Computed values

DFT-PBEsol gives L21 Ni2NbGa a mean atomic volume of 12.9 Å³ per atom.

DFT-r2SCAN gives Cu3Sn (P6_3/mmc) a mean atomic volume of 14.0 Å³ per atom. In the lab, Cu3Sn (Cmcm) shows a volume of 14.27 Å³/atom (293 K, diffraction).

r2SCAN+rVV10 predicts that Ba2Sn (Pnma) has a mean atomic volume of 43.2 Å³ per atom.

DFT-r2SCAN gives Sc5Ni4Si6 (Immm) a mean atomic volume of 15.2 Å³ per atom.

DFT-r2SCAN gives Pt2Cu (P-3m1) a mean atomic volume of 14.2 Å³ per atom.

DFT-r2SCAN predicts that Zr3Ni3Sb4 (I-43d) has a mean atomic volume of 18.8 Å³ per atom. When it is measured, the volume is 18.60 Å³/atom (295 K, diffraction).

DFT-r2SCAN gives Ir3B2 (Fdd2) a mean atomic volume of 11.9 Å³ per atom.

r2SCAN+rVV10 gives Cu3Ag4 (I4/mmm) a mean atomic volume of 14.5 Å³ per atom.